Calculated properties

DFT (r2SCAN) run on LaCd4Bi4 (space group P-3m1) finished: volume = 34.4 Å³/atom
HSEsol run on BaAg2SnS4 (space group I222) finished: volume = 24.4 Å³/atom; vs experimental value: volume = 24.78 Å³/atom (diffraction)
DFT (PBE) run on Sc2W7In (space group P4/nmm) finished: volume = 18.0 Å³/atom
DFT (PBE) run on NaCaAl4 (space group F-43m) finished: volume = 21.2 Å³/atom
hybrid DFT (HSE06) run on Rb3CuC4 (space group C2/m) finished: volume = 29.4 Å³/atom
DFT (PBE) run on Hf2Cr3Fe (space group R-3m), non-spin-polarized finished: volume = 14.5 Å³/atom
DFT (r2SCAN) run on IrP3H6 (space group P-31m) finished: volume = 13.9 Å³/atom
DFT (r2SCAN) run on sodium orthovanadate (space group Pmn21), non-spin-polarized finished: volume = 14.7 Å³/atom
DFT (r2SCAN) run on Cu3Be2F13 (space group R-3) finished: volume = 11.8 Å³/atom
r2SCAN+rVV10 run on TlCr3O8 (space group C2/m) finished: volume = 14.6 Å³/atom
DFT (r2SCAN) run on PrMg2PdSn (space group I4/mmm) finished: volume = 22.9 Å³/atom
r2SCAN+D3 run on Y2Al2C3 (space group R-3m) finished: volume = 13.8 Å³/atom
r2SCAN+rVV10 run on Tl2WCl6 (space group I4/mmm) finished: volume = 25.9 Å³/atom
DFT (r2SCAN) run on CaPt6C3 (space group P-6m2) finished: volume = 15.5 Å³/atom
DFT (PBE) run on MgZn2-type SmRu2 finished: volume = 18.4 Å³/atom; vs experimental value: SmRu2 (Fd-3m): volume = 18.03 Å³/atom (diffraction)
DFT (PBE) run on sodium yttrium bromide (space group R3) finished: volume = 32.1 Å³/atom